Simulation summary

| Formula | Space group | Method | Result | expt. |
|---|---|---|---|---|
| Bi2Se3 | Cm | HSE06 | theoretical band-gap energy 0.83 eV | Bi2Se3 (rhombohedral tetradymite, R-3m): band gap 0.22 eV (10 K, luminescence) |
| NaCl-type thallium bromide | - | r2SCAN | enthalpy of formation -0.97 eV atom⁻¹ | TlBr (CsCl type, Pm-3m): formation enthalpy -173 kJ/mol |
| cubic Zr2MoRu | Fm-3m, no. 225 | LDA | V/N 16.9 Å3/atom | - |
| tetragonal LuPd2Si2 | I4/mmm, no. 139 | r2SCAN, for the best-conducting or the mean polarisation | lowest plasmon excitation energy (polarization-averaged or polarized along the best-conducting direction) 16.61 eV | - |